Calculated properties

At the DFT (PBEsol) level, orthorhombic Cu2SnS3 (space group Cmc21) shows an energy of formation of -0.36 eV/atom. In experiments on Cu2SnS3 (phase not stated), the formation enthalpy is -242.6 kJ/mol (298 K, EMF).
According to HSE06 hybrid DFT, the (001) surface of Rb2SbF5 (space group Cmcm) (10.2 Å film) has a surface energy of 0.25 J/m2.
At the r2SCAN meta-GGA level, monoclinic CsCrTe2 (space group C2/m) shows a net moment of 0.75 μB/atom.
At the evGW@r²SCAN level, wolframite-type ScTaO4 shows a median energy of the optical transitions of 10.80 eV.
According to r²SCAN+rVV10, the (100) surface plane of monoclinic RuCoNi (space group C2/m) (20.9 Å thick layer) has a net moment of 0.99 μB/atom.
At the HSEsol level, the (010) surface plane of monoclinic CuInGa3 (space group P21/m) (3.9 Å thick layer) (remark: doubtful) shows a density of states within about 0.2 eV of the Fermi level of 0.252 states/eV per atom.
According to SCAN+rVV10, the (100) surface plane of orthorhombic Pb2CdS3 (space group Imm2) (4.2 Å thick layer) has an electron affinity of 3.34 eV.
At the DFT (PBEsol) level, a neutral C interstitial in Ti8AlC4 (space group C2/m) (26-atom cell) (remark: doubtful: it relaxed to a cell whose proportions differ from the given one's by over 8%) shows a density of states within about 0.4 eV of the Fermi level of 0.551 states/eV per atom.
According to r2SCAN meta-GGA, a neutral Al vacancy (site 2 of 3) in Ba2ZnGa3Al4 (space group P-4m2) (30-atom cell, from the pure elements) has a defect formation energy of 1.02 eV.
At the HSE06 hybrid DFT level, the (010) surface plane of monoclinic In2GaP2Sb (space group Cm) (8.4 Å thick layer) shows a calculated smallest direct gap of 1.775 eV.
According to MN12-SX, a neutral chromium antisite on the aluminum site in cubic CrAl (space group Fd-3m) (32-atom supercell) (remark: doubtful) has a calculated widest gap near the Fermi level of 0.226 eV, a calculated gap between filled and empty levels of 0.226 eV, a net spin moment of the cell of 3 μB and a largest spin moment on one atom of 3.540 μB.
According to r2SCAN meta-GGA, monoclinic SnGe5Se3Te3 (space group Cm) has a lattice constant a of 14.81 Å, a lattice constant b of 4.108 Å and a lattice constant c of 12.00 Å.
According to HSE06 hybrid DFT, arsenic on the tantalum site in rocksalt TaC (space group Fm-3m) (1/27 substitution) has a substitution energy of 5.23 eV.
According to r²SCAN+SOC, the (10-10) surface plane of trigonal Rb2NaIrBr6 (space group P-3m1) (19.1 Å thick layer) has an ionization energy of 4.92 eV.
At the DFT (PBEsol) level, the (010) surface plane of monoclinic Tl2Te3 (space group C2/c) (6.5 Å thick layer) shows a calculated smallest direct gap of 0.553 eV. In the lab, bulk Tl2Te3 (C2/c) shows a band gap of 0.7 eV.
According to HSE06 hybrid DFT, arsenic on the germanium site in hexagonal Mg3PdAl3Ge2 (space group P-62m) (8.33% As substitution) has a density of states within about 0.4 eV of the Fermi level of 0.167 states/eV per atom.
According to DFT (PBEsol), magnesium on the scandium site in hexagonal LaScO3 (space group P-6m2) (1/12 substitution) has a calculated widest gap near the Fermi level of 1.621 eV and a calculated gap between filled and empty levels of 0.000 eV. Experimentally, undoped LaScO3 (Pnma) has a band gap of 6.0 eV (onset of optical conductivity).
According to DFT (PBEsol), the (110) surface of Mg5PdCu4 (space group P4/mmm) (4.4 Å film) has a surface energy of 1.04 J/m2.
At the HSE06 hybrid DFT level, cubic VW (space group Fd-3m) shows a density of states within about 0.4 eV of the Fermi level of 0.801 states/eV per atom.
At the r²SCAN+D3(BJ) level, triclinic ordered BaGaAlSe2.5S1.5 (space group P1) (remark: doubtful: it includes the strain energy of another functional's geometry) shows an energy of mixing from BaGaAlS4 and BaGaAlSe4 in the P4/nbm structure of 5.374 meV/atom.
According to DFT (PBEsol), monoclinic SrPb2Te3 (space group C2/m) has a volume of 34.4 Å³/atom.
According to r2SCAN meta-GGA, the (101) surface plane of tetragonal PtNi5 (space group P4/mmm) (12.5 Å thick layer) has a net moment of 0.71 μB/atom.
At the PBEsol+DMFT level, phosphorus on the tellurium site in tetragonal Cd4MnSe4Te (space group I-4) (1/4 substitution) shows a largest lasting moment of a d shell in the paramagnet of 4.768 μB and a largest instantaneous moment of a d shell of 4.794 μB.
At the PET-MAD-S 1.6 (machine-learned potential) level, rhombohedral ordered KHf0.25Ti0.75S2 (space group R-3m) shows an elastic constant C44 of 36.98 GPa, a highest zone-centre vibration of the computed cell of 363.1 cm⁻¹, an energy of mixing from KHfS2 and KTiS2 in the R-3m structure of -11.73 meV/atom, a Poisson's ratio (Hill average) of 0.257, a longitudinal speed of sound in a polycrystal of 5.396 km/s and a transverse speed of sound in a polycrystal of 3.088 km/s.
At the r2SCAN meta-GGA level, rhombohedral K3B6O10Cl (space group R3m) shows a calculated widest gap near the Fermi level of 6.106 eV and a calculated gap between filled and empty levels of 6.106 eV.
According to PET-OMat-S (machine-learned potential), hexagonal ScAuGa (space group P63/mmc) (remark: without LO-TO splitting) has a top optical phonon of 256 cm-1.
At the SevenNet-l3i5 (machine-learned potential) level, a neutral As-on-P antisite in In3GaP2As2 (space group Fmm2) (32-atom cell, from the pure elements) shows a defect formation energy of 0.05 eV.
According to r2SCAN meta-GGA, a neutral lithium antisite on the silver site in tetragonal LiAgCl2 (space group I-42d) (32-atom supercell) has a calculated widest gap near the Fermi level of 3.227 eV and a calculated gap between filled and empty levels of 3.227 eV.
At the r2SCAN meta-GGA level, the (110) surface of NbRuCu (space group I4mm) (6.8 Å film) shows a calculated band gap of 0.00 eV.
According to PET-MAD-S 1.6 (machine-learned potential), a neutral gallium antisite on the zinc site (4-fold site) in tetragonal Ba2PdZn3Ga4 (space group P-4m2) (30 atoms per supercell, pure elements as reference) has a defect formation energy of -0.31 eV.
According to DFT (PBEsol), phosphorus on the nitrogen site (next to 6 Hf) in rhombohedral Hf2Ti2VN5 (space group R-3m) (20% P substitution) has a lattice constant a of 3.097 Å, a lattice constant c of 39.73 Å, a mean distance from the doped site to its 6 nearest neighbours of 2.574 Å and a change in volume per atom of 10.19 %.
At the DFT-LDA level, tantalum on the tin site (3-fold site) in monoclinic Sn3O4 (space group P21/c) (1/12 substitution) (remark: doubtful: differences from other cells or methods may come from unequal k-meshes, smearings or other settings) shows a largest spin moment on one atom of 0.401 μB.